MoAl5 (P321): calculated and measured properties

Lattice constant a
- calculated, r2SCAN: 4.889 Å
- measured: 4.933 Å (diffraction)

Volume
- calculated, r2SCAN: 15.14 Å³/atom
- calculated, PBEsol: 15.17 Å³/atom
- calculated, HSE12s: 15.11 Å³/atom
- calculated, r2SCAN+rVV10: 15.08 Å³/atom
- calculated, EAM (force field): 17.04 Å³/atom
- calculated, PET-MAD-S 1.6 (machine-learned potential): 15.07 Å³/atom
- calculated, PET-OMAD-S (machine-learned potential): 15.15 Å³/atom
- calculated, HSE06: 15.17 Å³/atom
- measured: 15.45 Å³/atom (diffraction)

Lattice constant c
- calculated, r2SCAN: 43.84 Å
- measured: 43.98 Å (diffraction)